MnPdP2O7 (space group C2/c) by DFT (r2SCAN) → total magnetic moment per atom 0.5 μ_B/atom
Co3Sn2O8 (space group P21/c) by DFT (r2SCAN) → total magnetic moment per atom 0.7 μ_B/atom
orthorhombic NaCoF₄ (space group #65), -1% (001) biaxial strain by DFT (PBE) → total magnetic moment per atom 0.7 μ_B/atom
ilmenite-type manganese metastannate (space group #148), +3% (0001) biaxial strain by DFT (PBEsol) → total magnetic moment per atom 0.0 μ_B/atom
cubic RhCo (space group #221) by DFT (PBEsol) → total magnetic moment per atom 1.5 μ_B/atom
cubic iron monosilicide (FeSi) (space group #216) by DFT (PBE) → total magnetic moment per atom 0.6 μ_B/atom [experimental value: FeSi (phase not stated): saturation moment per atom = 0.1 μB (5 K, disordered alloy, per Fe atom, magnetisation measurements)]
monoclinic CuMnO₂ by DFT (r2SCAN) (remark: not the ground state) → total magnetic moment per atom 1.0 μ_B/atom
tetragonal CrTaNbC₃ (space group #107) by DFT-LDA → total magnetic moment per atom 0.3 μ_B/atom
rhombohedral ErVC₂ (space group #166), lattice fixed to that of ErNbC₂ by DFT (PBEsol) → total magnetic moment per atom 0.7 μ_B/atom
V5C2N3 (space group R-3m), on the lattice of Nb5C2N3 by DFT (PBEsol) → total magnetic moment per atom 0.3 μ_B/atom
trigonal VMoSSe₃ (space group #156) by DFT (PBE) → total magnetic moment per atom 0.2 μ_B/atom
CuGaCr2Se6 (space group R3), +1% uniaxial strain along [0001] by DFT (PBE) → total magnetic moment per atom 0.4 μ_B/atom
rhombohedral Mn₂PBr (space group #160) by rev-vdW-DF2 → total magnetic moment per atom 0.5 μ_B/atom
monoclinic cobaltous chloride (CoCl₂) (space group #12), lattice fixed to that of MnCl₂ by optB88-vdW → total magnetic moment per atom 0.0 μ_B/atom
MnSb₂Se₂Te₂, 2D sheet by DFT-LDA → total magnetic moment per atom 0.7 μ_B/atom
orthorhombic Cr₂OTeCl₂ (space group #25), lattice fixed to that of Cr₂OTeBr₂ by DFT (PBE) → total magnetic moment per atom 1.1 μ_B/atom
tetragonal NiFeSe₂ (space group #115) by rev-vdW-DF2 (remark: not the ground state) → total magnetic moment per atom 0.4 μ_B/atom
bcc elemental iron by DFT-LDA → total magnetic moment per atom 2.0 μ_B/atom [experimental value: saturation moment per atom = 2.22 μB (bulk)]
cubic VCo₂Pb (space group #225) by DFT (PBEsol) → total magnetic moment per atom 0.7 μ_B/atom
L21 MnFe₂Ge by DFT (PBEsol) (remark: not the ground state) → total magnetic moment per atom 0.8 μ_B/atom [experimental value: MnFe2Ge (hexagonal DO19, P63/mmc): saturation moment per atom = 1.212 μB (5 K, vibrating sample magnetometry)]
RuCo (space group R-3m) by vdW-DF2 (remark: not the ground state) → total magnetic moment per atom 0.6 μ_B/atom
orthorhombic W₅Co (space group #65), pressurized to 7.5 GPa by DFT (PBEsol) → total magnetic moment per atom 0.3 μ_B/atom
cubic GdRu₂ (space group #227) by LAK (remark: doubtful) → total magnetic moment per atom 1.8 μ_B/atom [experimental value: GdRu2 (phase not stated): saturation moment per atom = 2.12 μB]
orthorhombic Fe₇Pd (space group #65), ε_[100] = +1%, uniaxial by DFT (PBE) → total magnetic moment per atom 2.2 μ_B/atom